First-principles data

Formula  Space group  System  Theory  Remark  CBM depth below vacuum [eV]  experiment
tetragonal Ag2MgGeTe4  No. 121  (100) face, 9.5 Å slab  HSE06  -  4.77  -
orthorhombic ordered HgSe0.5Te0.5  No. 31  (110) face, 12.0 Å slab  PBEsol+D3  -  4.21  -
SnBiSbTe4  -  neutral Sn-on-Sb antisite in a sheet, 28-atom cell  HSE06  doubtful  5.10  -
monoclinic BiSeI  No. 11  two-dimensional structure, 2-layer  LAK  -  4.31  BiSeI (Pnma): electron affinity = 4.1 eV (film, UPS ionisation energy minus the measured optical gap)
Mo2WS6  -  two-dimensional structure  HSE03  -  4.30  -
tetragonal CaSr2BaSb2O  No. 107  (100) face, 9.9 Å slab  r²SCAN  -  1.91  -
CdZnSSe  Pmn21  (100) surface, 8.1 Å film  r²SCAN  -  3.83  -
monoclinic CaOCl  No. 12  two-dimensional structure, 1L  r2SCAN+D3(BJ)-ATM  -  4.23  -
trigonal Nb2LiNaSe4  No. 164  (10-10) face, 6.1 Å slab  r²SCAN  -  4.29  -
Rb2NiCl5  I4mm  (100) surface, 14.1 Å film  LDA  -  5.96  -
tetragonal AuAgRb2H6  No. 139  (100) face, 5.8 Å slab  LAK  -  1.67  -
rhombohedral HfS2  No. 166  two-dimensional structure, 4-layer  HSE12  -  4.93  -
trigonal Cd2RaSb2  No. 164  (11-20) face, 12.0 Å slab  PBEsol  -  3.34  -
tetragonal ZnCdMg2O4  No. 121  (100) face, 9.4 Å slab  r2SCAN+D3(BJ)-ATM  -  5.97  -
Ca4GeS5  -  (100) surface slab, ca. 9 Å thick, in the ordered crystal's own setting  HSE06  -  1.59  -
La4N2O3  C2/m  (010) surface, 3.7 Å film  PBEsol  -  1.47  -
tetragonal GaIn2PSb2  No. 119  (100) face, 6.6 Å slab  r²SCAN  -  4.48  -
monoclinic GaIn2BiS6  No. 11  (010) face, 7.6 Å slab  LDA  -  4.44  -
rhombohedral LaCsTe2  No. 166  (11-20) face, 7.0 Å slab  PBEsol  -  2.74  -
TaMg2N3  -  (100) surface slab, film thickness ca. 10 Å, Miller–Bravais indices {11-20} in the hexagonal parent, Zn substitution at the outermost Mg positions  r²SCAN  -  3.15  -
rhombohedral ordered BaS0.25Se0.75  No. 166  (11-20) face, 4.6 Å slab  PBEsol  -  1.64  -
In2Ga2S5Se  C2  (100) surface, 4.6 Å film  HSE06  -  4.93  -
monoclinic RhSbO4  No. 14  (010) face, 6.9 Å slab  BLYP  -  5.69  -
rhombohedral Sb2SSe2  No. 160  two-dimensional structure, 3-layer  HSE06+D3  doubtful  5.72  -